Simulation summary

At the r2SCAN+rVV10 level, Al5BiHgMg2Te9 (#1) shows an elastic shear modulus of 18 GPa and a modulus of elasticity in tension of 46 GPa.
At the r2SCAN meta-GGA level, CsCuNi12Sb2Zn9 (#123) shows an E_form of -0.23 eV per atom.
According to DFT (PBEsol), Bi2Pd2Sr (#139) has an E_form of -0.55 eV per atom.
According to r2SCAN meta-GGA, CaGe2Ru2 (#70) has a D_calc of 6.61 g/cc, an energy above the lowest-energy combination of other phases of 37 meV per atom, a cohesive energy of 5.01 eV per atom and a total DOS at the Fermi energy of 0.20 per eV per atom.
At the HSE06 hybrid DFT level, F8GeSn (#12) shows a calculated direct band gap of 6.44 eV and a calculated E_g^SOC of 6.45 eV.
At the HSE06 hybrid DFT level, In15O24Pb (#148) shows an average volume per atom of 13.2 Å^3/atom.
At the r2SCAN meta-GGA level, the (110) surface of cubic La2O3 (Ia-3) shows a surface energy γ of 0.92 J/m².
According to r2SCAN meta-GGA, CaO3Rh (#63) has a ⟨γ⟩_Wulff of 1.30 J/m², an area fraction of the dominant facet family in the Wulff shape of 44 %, a Wulff shape flatness of 1.12, a Wulff shape elongation of 1.12, a sphericity of the equilibrium crystal shape of 0.88 and a formation energy of a 5 nm nanoparticle of -1.796 eV per atom.
At the r2SCAN meta-GGA level, CdGeLiNaO4 (#7) shows an average volume per atom of 12.9 Å^3/atom.
According to r2SCAN+rVV10, a neutral missing germanium atom in AsGa2Ge2Te (#164) has a vacancy-induced change in total magnetic moment of 0.00 μB.
As measured, Bi2Se2Te (alloy, R-3m) has a band gap of 0.25 eV (ARPES at 10-80 K). According to HSE06+D3, skippenite (Bi2Se2Te) (#166) has a calculated electronic band gap of 1.04 eV.
According to HSE06 hybrid DFT, CdF6Si (#148) has a calculated electronic band gap of 7.48 eV.
According to r2SCAN meta-GGA, Nd2PmPa3O12 (Fddd) has an elastic shear modulus of 74 GPa and a modulus of elasticity in tension of 198 GPa.
According to r2SCAN+rVV10, Ga4Sb2SeSn (#121) has a magnetization M of 0.00 μ_B/atom.
According to HSE06 hybrid DFT, La3Si6N11 (P4bm) has a magnetization M of 0.00 μ_B/atom.
At the r2SCAN meta-GGA level, B3C3Li2 (#193) shows an elastic shear modulus of 81 GPa and a modulus of elasticity in tension of 203 GPa.